We ran SevenNet-0 (machine-learned potential) on neutral In on the Te site (In_{Te}) in In2CTe (R3m, no. 160) (-1% biaxial strain in the (0001) plane of the ordered structure, 28-atom supercell, referenced to the pure elements) and found that its E_f is 0.76 eV.

When the (110) surface of B2 HfRu (Pm-3m) (6.8 Å film) is calculated with LDA, the near-Fermi-level density of states (DOS, window half-width ≈ 0.2 eV) is 0.649 states/eV per atom.

When the (11-20) GeSi3 surface (P3m1, no. 156) (7.7 Å slab, dangling bonds saturated with H) is calculated with PBE, the calculated direct gap Eg,dir is 2.288 eV.

We ran MACE-MPA-0 (machine-learned potential) on neutral Ir on the Ni site (Ir_{Ni}) (site 3 of 3) in Ti4IrNi3Si4 (Pm, no. 6) (24-site supercell, all Δμ = 0 relative to the elemental phases) and found that its E_f is -0.51 eV.

When zinc-blende GaSb (F-43m, no. 216) is calculated with r2SCAN, the max. Γ phonon freq. (computed cell) is 221.9 cm^-1.

We ran PBE on the (001) surface of BiGaO3 (C2/m) (20.7 Å film) and found that its valence band maximum below the vacuum level is 5.03 eV.

When Fe2Ni (P-3m1, no. 164) is calculated with revPBE, the near-Fermi-level density of states (DOS, window half-width ≈ 0.2 eV) is 1.200 states/eV per atom, the average Fermi velocity is 2.676 10⁵ m/s, the spin polarisation in the vicinity of the Fermi level is -58.85 % and the maximum local spin moment is 2.474 Bohr magnetons.

When a neutral Sc vacancy (site 2 of 2) in Sc4InN5 (C2/m) (30-atom cell, from the pure elements) is calculated with PBE (remark: doubtful: it includes the strain energy of another functional's geometry), the E_f is 9.13 eV.

We ran PET-OMAD-S (machine-learned potential) on the (001) ZrPtSi surface (Pnma, no. 62) (11.3 Å thick layer) and found that its surface energy is 2.37 J m-2.

We ran PBEsol on SnGeSi2O8 (P1, no. 1) and found that its calculated E_gap is 3.19 eV.

We ran PBE on the (100) HfSnO4 surface (Cmmm, no. 65) (10.3 Å thick layer) and found that its surface energy is 0.97 J m-2.

When a nanosheet of SnPtS4 (C2/m, no. 12) (1L) is calculated with PBE+D3(BJ), the E_form is -0.42 eV/atom.

When a thin film exposing the (001) face of TaC (~13 Å thick) is calculated with LDA, the near-Fermi-level density of states (DOS, window half-width ≈ 0.2 eV) is 0.259 states/eV per atom.

We ran PET-OMat-S+D3(BJ) (machine-learned potential) on Bi at a substitutional site (Bi_{Se}) in Se (P3121, no. 152) (1 of 27 replaced) and found that its ΔE_sub is -0.02 eV.

We ran r2SCAN on Zr2SnPtS8 (C2/m, no. 12) and found that its E_form is -1.08 eV/atom.

When the (11-20) Cd2SSe surface (P3m1, no. 156) (8.4 Å thick layer) is calculated with PBEsol, the E_vac − E_CBM is 4.26 eV.

When the neutral O vacancy (V_{O}) (site 3 of 7) in orthorhombic La2Ti2O7 (Cmc21, no. 36) (44 atoms per supercell) is calculated with PBE, the calculated max. energy gap near EF is 2.614 eV and the calculated electronic gap between occupied and empty levels is 0.000 eV. As measured, La2Ti2O7 (P21) has an optical gap of 4.05 eV (from a Tauc plot, at an unstated temperature, by diffuse reflectance, on a powder).

We ran PBE+D4 on the (110) surface of CaLaCd2 (Fm-3m) (8.1 Å film) and found that its near-Fermi-level density of states (DOS, window half-width ≈ 0.2 eV) is 0.967 states/eV per atom.

When the (001) α-cristobalite GeO2 surface (12.6 Å thick layer) is calculated with rSCAN, the valence band maximum below the vacuum level is 8.40 eV.

When Zn on the Mg site (Zn_{Mg}) in Li7Mg (P-6m2, no. 187) (1 of 6 replaced) is calculated with PBE (remark: doubtful: it includes the strain energy of another functional's geometry), the ΔE_sub is -0.20 eV.

We ran PBE on the (110) surface of galena (PbS) (Fm-3m) (6.3 Å film) (remark: doubtful: it includes the strain energy of another functional's geometry) and found that its surface energy is 0.55 J m-2.

We ran PBE+D3(BJ) on ZrSnTe4 (P2/m, no. 10) and found that its E_form is -0.46 eV/atom.

We ran r2SCAN+D3(BJ) on Bi substituting for Si in 2H-SiC (P63mc) (1 in 18) and found that its calculated max. energy gap near EF is 1.807 eV and its calculated electronic gap between occupied and empty levels is 0.000 eV. Experimentally, undoped SiC (2H, P63mc) has a band gap of 3.2 eV.

When S substituting for O (next to 1 Hf, 1 Ti and 1 Zr) in Hf2ZrTiO8 (C222) (1 in 32) is calculated with SevenNet-0 (machine-learned potential), the ΔE_sub is 3.88 eV.